When neutral antisite Cu on the Ti sublattice in tetragonal TiRhCu (space group I4mm, No. 107) (27-atom cell) is calculated with DFT-r2SCAN, the D(E) averaged from about 0.4 eV below to about 0.4 eV above E_F is 0.521 states/eV per atom. We ran DFT-HSE06 on a neutral Te vacancy in Pb3Se2Te (space group P-3m1) (24-atom cell, from the pure elements) (remark: doubtful: it includes the strain energy of another functional's geometry) and found that its formation energy E_f is 2.42 eV. When α-UH2O4 is calculated with DFT-PBEsol, the lattice parameter a is 4.184 Å, the lattice parameter b is 10.15 Å and the cell parameter along the c axis is 6.821 Å. When it is measured, a = 4.242, b = 10.302, c = 6.868 Å (single crystal, single-crystal X-ray diffraction, on the paper's own axes). When the hexagonal Ca3Mg4 (0001) surface (space group P63/m, No. 176) (8.2 Å film) is calculated with DFT-HSE06, the D(E) averaged from about 0.2 eV below to about 0.2 eV above E_F is 0.701 states/eV per atom.